Crystal  Symmetry  System  Functional  Remark  Result  experiment
ordered Mg0.5Zn0.5O  P3m1, trigonal  -  DFT (PBE)  without LO-TO splitting  highest optical phonon frequency at Γ 516 cm^-1  -
matlockite-type BaFCl  -  at 2 GPa  DFT (r2SCAN)  -  unit-cell edge length a 4.343 angstrom; lattice constant c 7.139 angstrom; ρ_calc 4.729 g/cm³; mean distance to the closest neighbouring atom 2.803 angstrom; distance from chlorine to the closest atom in its first coordination shell 3.160 angstrom; longest center-to-vertex distance in the Cl coordination polyhedron 3.316 angstrom  BaFCl (P4/nmm) at ambient pressure: a = 4.416, c = 7.248 Å (diffraction); BaFCl (tetragonal, P4/nmm) at ambient pressure: density = 4.51 g/cm³ (291 K)
WZ GaAs  -  -  GFN1-xTB (tight binding)  -  average volume per atom 24.1 Å³/atom  GaAs (F-43m): volume = 22.59 Å³/atom (diffraction)
NaZnF3  Pnma, orthorhombic  -3% biaxial strain in the (001) plane  DFT (r2SCAN)  -  unit-cell edge length a 5.425 angstrom; unit cell dimension b 7.475 angstrom; lattice constant c 5.512 angstrom; ρ_calc 4.319 g/cm³; mean distance to the closest neighbouring atom 2.051 angstrom; distance from sodium to the closest atom in its first coordination shell 2.239 angstrom  NaZnF3 (Pnma): a = 5.579, b = 7.765, c = 5.409 Å (293 K, diffraction, on the paper's own axes)
ordered Si0.5Ge0.25Sn0.25  Pmm2, orthorhombic  +3% biaxial strain in the (001) plane, other dimensions held  DFT-LDA  -  min. optical phonon freq. at Γ (imag. as negative) 83.08 cm^-1  -
ordered In0.5GaAl0.5O3  Cm, monoclinic  -1% uniaxial strain along [100]  DFT (PBE)  -  m_e* 0.25 m0  -
CsO  Immm, orthorhombic  +2% biaxial strain in the (100) plane, other dimensions held  GLLB-SC  -  computed electronic band gap 4.77 eV  -
TiRu2IrO8  Cmm2, orthorhombic  -  PET-OMat-S (machine-learned potential)  -  G_VRH 98.41 GPa; E_Hill 259.6 GPa  -